{"compound": "NaScNb2O6", "space_group": "P4/mmm", "method": "MACE-MPA-0 (machine-learned potential)", "volume [Å³ per atom]": 12.8}
{"compound": "HfZrTaNb2N5", "space_group": "Imm2, #44", "method": "DFT-PBE", "volume [Å³ per atom]": 11.2}
{"compound": "Li2NiAlO4", "space_group": "C2/m", "system": "-0.75% biaxial strain in the (001) plane", "method": "SevenNet-l3i5 (machine-learned potential)", "volume [Å³ per atom]": 8.3}
{"compound": "ordered Hf0.25Ti0.75Si", "space_group": "Pmmm, #47", "system": "biaxially strained by +1.5% in the (010) plane", "method": "SevenNet-l3i5 (machine-learned potential)", "volume [Å³ per atom]": 15.4}
{"compound": "CdAs2O6", "space_group": "P-31m, #162", "system": "biaxially strained by +1% in the (0001) plane", "method": "PET-OMAD-S (machine-learned potential)", "volume [Å³ per atom]": 11.5, "experimental value": "unstrained CdAs2O6 (P-31m): volume 10.91 Å³/atom (293 K, diffraction)"}
{"compound": "2H-CuAlO2", "space_group": "P63/mmc", "method": "DFT-r2SCAN", "volume [Å³ per atom]": 9.9, "experimental value": "volume 9.99 Å³/atom (diffraction)"}
{"compound": "ordered InP0.6Sb0.4", "space_group": "Cm, #8", "system": "biaxially strained by +3.6% in the (001) plane", "method": "DFT-PBEsol", "volume [Å³ per atom]": 29.8}
{"compound": "ordered PbS0.25Se0.75", "space_group": "P4/mmm, #123", "method": "GFN1-xTB (tight binding)", "volume [Å³ per atom]": 25.1}
{"compound": "SiC", "space_group": "Cm, #8", "method": "GFN1-xTB (tight binding)", "volume [Å³ per atom]": 11.9, "experimental value": "SiC (R3m): volume 10.36 Å³/atom (diffraction)"}
{"compound": "In2PAs", "space_group": "R3m", "method": "MACE-MPA-0+D3(BJ) (machine-learned potential)", "volume [Å³ per atom]": 27.2}
{"compound": "ordered Si0.5Ge2.5P4", "space_group": "Pm, #6", "system": "external pressure of 3 GPa", "method": "DFT-r2SCAN", "volume [Å³ per atom]": 21.7}
{"compound": "PbNbO3", "space_group": "Pm-3m, #221", "method": "PET-OMat-S (machine-learned potential)", "volume [Å³ per atom]": 13.9}